the (1 0 0) In2GaP3 surface [Imm2] (slab thickness = 8.0 Å) was studied in DFT-LDA, where its calculated smallest direct gap equals 1.266 eV. Within HSE06@PBE, the (1 0 0) Zn3SeTe2 surface [Imm2] (slab thickness = 4.2 Å) is found to have a calculated smallest direct gap of 3.314 eV. The (001) surface of rock-salt PbTe [Fm-3m] (19.3 Å film) was studied in HSE06@PBE, where its calculated smallest direct gap equals 1.351 eV. Experimentally, bulk PbTe (rocksalt, Fm-3m) has a smallest direct gap of 0.32 eV (300 K). α-tellurium dioxide was studied in HSE06 hybrid DFT, where its calculated smallest direct gap equals 4.200 eV. In the lab, TeO2 (P43212) shows a smallest direct gap of 3.79 eV (alpha-TeO2 (paratellurite), powder, diffuse reflectance spectroscopy). The (110) surface of zinc-blende InP [F-43m] (12.5 Å film) was studied in HSE06@PBE, where its calculated smallest direct gap equals 1.785 eV. Measurements on bulk InP (zincblende, F-43m) find a band gap of 1.34 eV (300 K, direct). Within LAK, the (11-20) surface of CaGaGeH [P3m1] (10.4 Å film) is found to have a calculated smallest direct gap of 0.877 eV. The (11-20) surface of InBP2 [R3m] (7.3 Å film) was studied in r2SCAN+SOC, where its calculated smallest direct gap equals 0.954 eV. the (1 1 0) rock-salt cesium fluoride surface [Fm-3m] (slab thickness = 8.5 Å) was studied in HSE06 hybrid DFT, where its calculated smallest direct gap equals 5.714 eV. A slab model of the (001) surface of cesium iodide (CsI) (~12 Å thick, outermost Cs replaced by K) was studied in HSE06@PBE, where its calculated smallest direct gap equals 4.502 eV. The (11-20) surface of Ga2AlP3 [P3m1] (3.8 Å film) was studied in HSE06@PBE, where its calculated smallest direct gap equals 2.923 eV. Within HSEsol, SrGeTeS6 [P312] is found to have a calculated smallest direct gap of 0.822 eV. Within DFT (PBE), the (11-20) ordered Si0.5Sn0.5 surface [P3m1] (H-capped slab of thickness 6.4 Å) is found to have a calculated smallest direct gap of 1.346 eV. Within HSE06 hybrid DFT, the (110) surface of antifluorite Li2S [Fm-3m] (8.1 Å film) is found to have a calculated smallest direct gap of 4.541 eV. ordered InSe0.5S0.5 [R3m] was studied in PBE+D3, where its calculated smallest direct gap equals 0.473 eV. Within DFT (PBEsol), the (10-11) ilmenite-type potassium metaantimonate surface (slab thickness = 9.1 Å) is found to have a calculated smallest direct gap of 2.517 eV. The (11-20) surface of YAlN2 [R-3m] (9.6 Å film) was studied in HSE06 hybrid DFT, where its calculated smallest direct gap equals 2.426 eV. Within HSE06@PBE, the (001) surface of rock-salt RbCl [Fm-3m] (16.3 Å film) is found to have a calculated smallest direct gap of 6.091 eV. Experiment gives bulk RbCl (NaCl type, Fm-3m) a band gap of 8.2 eV. Within DFT (PBE), the (10-10) cinnabar mercury telluride surface [P3_121] (slab thickness = 5.5 Å) is found to have a calculated smallest direct gap of 0.373 eV. Measurements on bulk HgTe (F-43m) find a band gap of 0 eV (a semimetal, at an unstated temperature). rutile (titanium dioxide) was studied in HSE06 hybrid DFT, where its calculated smallest direct gap equals 3.392 eV. In experiments on TiO2 (P42/mnm), the smallest direct gap is 3.2 eV (rutile). The (11-20) surface of Zn2AsI [P3m1] (6.2 Å film) was studied in HSE06@PBE, where its calculated smallest direct gap equals 2.633 eV. the (0 0 1) Sc2AlN3 surface [Immm] (slab thickness = 9.2 Å) was studied in DFT (PBE), where its calculated smallest direct gap equals 0.985 eV. Within PBE0@PBE, the (1 1 0) thortveitite-type yttrium disilicate surface (slab thickness = 16.1 Å) is found to have a calculated smallest direct gap of 6.742 eV. Within DFT (PBE), a slab model of the (110) surface of zinc selenide (ZnSe) (thickness: approx. 10 Å) is found to have a calculated smallest direct gap of 1.862 eV. Within DFT (PBEsol), CaHfO2F2 [R3m] is found to have a calculated smallest direct gap of 4.618 eV. Within PBE+D3(BJ), the (1 0 0) ordered Mg0.5Zn0.5O surface [Pmn2_1] (slab thickness = 9.9 Å) is found to have a calculated smallest direct gap of 2.224 eV. In experiments on Mg0.5Zn0.5O (alloy, P63mc), the band gap is 4.5 eV (film). An atomically thin sheet of LiO4I [I4_1/a] (1 layer thick) was studied in HSE06@PBE, where its calculated smallest direct gap equals 5.018 eV. orthorhombic InS [Pnnm] was studied in GLLB-SC, where its calculated smallest direct gap equals 2.424 eV. Experiment gives InS (Pnnm) a smallest direct gap of 2.58 eV (orthorhombic, single crystal, 10 K, optical absorption). the (1 1 0) zircon-type hafnium silicate surface (slab thickness = 4.7 Å) was studied in HSE06@PBE, where its calculated smallest direct gap equals 5.659 eV. Within PBE+D3, an atomically thin sheet of BiSbS3 [Cm] (3-layer) is found to have a calculated smallest direct gap of 0.608 eV. The (11-20) surface of Pb2SnS2Se [P3m1] (4.3 Å film) was studied in HSEsol, where its calculated smallest direct gap equals 2.156 eV. Within r2SCAN meta-GGA, the (0001) surface of GaInO3 [R-3] (9.4 Å film) is found to have a calculated smallest direct gap of 2.469 eV. When bulk GaInO3 (β-Ga2O3 type, C2/m) is measured, the band gap is 3.3 eV (approximate). The (100) surface of Zr2SnSiO8 [I-4m2] (6.8 Å film) was studied in DFT (PBE), where its calculated smallest direct gap equals 2.385 eV.